Within HSE06, Sr3Ga3Si2SbO14 (No. 150) is found to have an energy at which optical absorption first reaches 10 per micrometre of 6.273 eV, a spectral reflectance at 589 nm of 6.946 %, an index of refraction n for 589 nm light of 1.716, an imaginary refractive index (589 nm) of 0.000, an index of refraction n for 193 nm light of 2.045 and an imaginary refractive index (193 nm) of 0.218.

IrAg2Ni (I4/mmm) (on the lattice of IrCo2Ni) was studied in r²SCAN, where its magnetic moment equals 0.17 μB per atom.

Within RPA@r2SCAN, Mg2AgO6I (R3) (R3 order with 25% unlike pairs) is found to have an energy per atom referenced to the R3-ordered phase with 100% unlike pairs of 38.81 meV per atom.

Within GGA-PBEsol, Gd2Ag2In (P4/mbm) (remark: without LO-TO splitting) is found to have a highest Γ-point phonon frequency of 166 cm^-1.

Within r²SCAN, Ga2Al3P5 (No. 160) (+1.2% axial strain in the [11-20] direction) is found to have a directional harmonic mean hole mass ⟨1/mh*⟩⁻¹ of 0.298 mₑ, a strain energy per atom of 1.239 meV per atom and a uniaxial stress σ (positive in tension) of 1.644 GPa.

KAuTeSe2 (No. 15) was studied in PET-OMat-S+D3(BJ) (machine-learned potential), where its frequency of the lowest Γ-point optical mode (negative values denote imaginary frequencies) equals 31.06 cm^-1.

Measurements on BiTaO4 (P-1) find a band gap of 3.06 eV (powder, UV-vis diffuse reflectance). Within r2SCANh, BiTaO4 (No. 36) is found to have a calculated minimum direct band gap of 4.221 eV.

Within SCAN, CsKTeSe (No. 156) is found to have a calculated band gap Eg of 0.96 eV.

FePtPd3Ir3 (Pmm2) (spins parallel) was studied in LDA, where its magnetic moment equals 0.35 μB per atom.

Within MACE-MPA-0 (machine-learned potential), HAlTeO5 (No. 15) is found to have a frequency of the lowest Γ-point optical mode (negative values denote imaginary frequencies) of 76.20 cm^-1.

Within HSE06, Al3Mo13 (Amm2) is found to have a DOS near EF (about ±0.4 eV) of 0.493 states/eV per atom.

Measurements on AgFeO2 (3-layer polytype, R-3m) find an optical gap of 1.82 eV (powder, diffuse reflectance). AgFeO2 (No. 194) (↑↓↑↓ spin order) was studied in r2SCAN-L, where its calculated band gap Eg equals 0.00 eV.

Pb5S2SeTe2 (No. 107) (at a pressure of 1 GPa) was studied in HSE06, where its calculated band gap Eg equals 0.80 eV.

CoPd4Ni2Au (No. 99) was studied in r²SCAN, where its atomic volume equals 13.8 A^3/atom.

Within SevenNet-0 (machine-learned potential), MoSiC2 (No. 115) (at a pressure of 5 GPa) is found to have a frequency of the lowest Γ-point optical mode (negative values denote imaginary frequencies) of 157.6 cm^-1.

Ga7AlSe5S3 (No. 156) (at a pressure of 2 GPa) was studied in MACE-MPA-0+D3(BJ) (machine-learned potential), where its atomic volume equals 22.4 A^3/atom.

CoTe5 (No. 65) was studied in GGA-PBEsol, where its atomic volume equals 27.3 A^3/atom.

Al4NP2As (No. 25) was studied in PET-MAD-S 1.6 (machine-learned potential), where its ΔHf equals -0.74 eV atom⁻¹.

Within DD-r2SCANH, C2H6O2S (No. 63) is found to have a calculated minimum direct band gap of 10.57 eV.

Cu6Sn (No. 166) (ε_biax = +1.5% in the (10-10) plane) was studied in SOGGA, where its DOS near EF (about ±0.2 eV) equals 0.295 states/eV per atom, its strain energy per atom equals 1.931 meV per atom and its average in-plane normal stress (+ tensile, − compressive) equals 1.378 GPa.

Sr2LaWO6 (No. 12) was studied in MS-B86bl, where its DOS near EF (about ±0.2 eV) equals 0.433 states/eV per atom.

TiNi4Pt5 (P4/mmm) was studied in PET-OMat-S (machine-learned potential), where its frequency of the lowest Γ-point optical mode (negative values denote imaginary frequencies) equals 44.01 cm^-1.

chalcopyrite ZnSnP2 (I-42d) (+2% biaxial strain in the (001) plane) was studied in HSE06, where its strain component in the direction normal to (001) equals -1.911 %.

PdNiIn4 (No. 123) was studied in MS-PBEl, where its ΔHf equals -0.30 eV atom⁻¹.

Within HSE06, NaLiTa2O6 (No. 146) (ordered, space group R3, 100% unlike pairs) is found to have an atomic volume of 11.3 A^3/atom.

La2ScInO6 (P21/c) (at 3 GPa) was studied in LDA (remark: doubtful), where its directional harmonic mean hole mass ⟨1/mh*⟩⁻¹ equals 1.296 mₑ.

Within r2SCAN+rVV10, C15H10O2 (No. 2) is found to have a calculated band gap Eg of 1.98 eV.

Within rev-vdW-DF2, VPtS4 (No. 8) (parallel spin alignment) is found to have a magnetic moment of 0.16 μB per atom.

Within SevenNet-l3i5 (machine-learned potential), SnPtO4 (Cmmm) (remark: without LO-TO splitting) is found to have a highest Γ-point phonon frequency of 711 cm^-1.

Within r²SCAN, MgMnRu2 (No. 166) (+3% equibiaxial strain in (0001), other strain components zero) is found to have a DOS near EF (about ±0.4 eV) of 1.074 states/eV per atom, a largest atomic spin magnetic moment of 3.391 Bohr magnetons, a strain energy per atom of 28.70 meV per atom and an average in-plane normal stress (+ tensile, − compressive) of 10.16 GPa.

CdZnGe2As4 (No. 82) was studied in optPBE-vdW, where its atomic volume equals 25.3 A^3/atom.

CS2 (No. 136) (at a pressure of 1.5 GPa) was studied in r2SCAN+D4, where its calculated band gap Eg equals 2.65 eV.